InCu₄Pd in F4̄3m by DFT (PBEsol) → mean density of states in a window of roughly ±0.2 eV centred on EF 0.329 states/eV per atom, Voigt–Reuss–Hill shear modulus 46.85 GPa, polycrystalline Young's modulus (Hill) 127.4 GPa, single-crystal elastic constant C11 199.3 GPa, single-crystal elastic constant C12 127.9 GPa, single-crystal elastic constant C44 56.20 GPa
cubic Heusler GaMn₃ by DFT (LDA) → mean density of states in a window of roughly ±0.2 eV centred on EF 1.080 states/eV per atom, Fermi-surface average of vF 1.596 10⁵ m/s, maximum spin magnetic moment on a single atom 3.012 μB [experiment: GaMn3 (I4/mmm): ordered moment 2 μB (powder, for Mn, neutron diffraction)]